HSEsol gives tetragonal KAg2AsO4 (I-42m) a total magnetic moment per atom of 0.00 μ_B/atom. r2SCAN+rVV10 predicts that hexagonal Th5Sn4 (P6_3/mcm) has an atomic volume of 29.5 Å3/atom. Experiment gives it a volume of 28.83 Å³/atom (diffraction). r²SCAN gives monoclinic Pb2HfZrO6 (Cm) a density of 8.94 g/cc, a ΔE vs. competing phases of 31 meV per atom and a cohesive energy Ec of 6.20 eV atom⁻¹. Boltzmann equation in r2SCAN+U predicts that triclinic Gd3CuO6 (P-1) (temperature: 300) (remark: without scattering by spins) has an average κ_lat (r2SCAN+U, 300 K) of 3.38 W/(m·K), a lattice thermal conductivity along the least conductive direction at 300 K (BTE, r2SCAN+U) of 2.87 W/(m·K) and a lattice thermal conductivity anisotropy κ_max/κ_min at 300 K (r2SCAN+U, BTE) of 1.30. r2SCAN+rVV10 predicts that cubic Sr4Al6O13 (I-43m) has a density of 3.24 g/cc, a ΔE vs. competing phases of 54 meV per atom and a cohesive energy Ec of 6.21 eV atom⁻¹. r²SCAN gives the (210) surface of tetragonal LaMg4Ag2 (P4_2/mnm) a specific surface energy of 0.93 J/m^2. r2SCAN, Reuss's bound at 300 K gives pyrochlore lanthanum hafnium oxide (Fd-3m) a r2SCAN Reuss-averaged bulk modulus at 300 K of 168.9 GPa. r2SCAN+rVV10 predicts that SrZrF6 (Cmme) has a calculated bandgap energy of 7.19 eV. HSE06 gives Cu2CdIn2Se5 (C2221) (temperature: 300) a κL along the highest-κL direction (BTE, HSE06, 300 K) of 5.47 W/(m·K), a directionally averaged lattice thermal conductivity κL of the isotopically pure crystal at 300 K from the HSE06 phonon BTE of 5.14 W/(m·K), a τ_4ph⁻¹/τ_tot⁻¹ for heat-carrying phonons at T = 300 K (HSE06, Boltzmann equation) of 21.2 %, a thermal-conductivity-weighted median phonon mean free path at 300 K from HSE06 BTE calculations of 234.6 nm, a κL along a at 300 K (HSE06, BTE) of 5.47 W/(m·K) and a lattice thermal conductivity along the b axis at 300 K from the Boltzmann transport equation with HSE06 of 4.67 W/(m·K). r2SCAN, for the best-conducting or the mean polarisation predicts that Ir3Te2Se6 (R-3) (remark: above a zero of ε1 at 0.62 eV that is too damped to count) has a lowest plasmon excitation energy (polarization-averaged or polarized along the best-conducting direction) of 21.50 eV. G₀W₀@r2SCAN gives trigonal neodymia (P-3m1) (remark: 4f levels left out) a calculated Eg^dir (G0W0, no excitonic effects) of 6.20 eV. linear response in r2SCAN predicts that MnP-type nickel monosilicide (Pnma) has a λep of 0.23.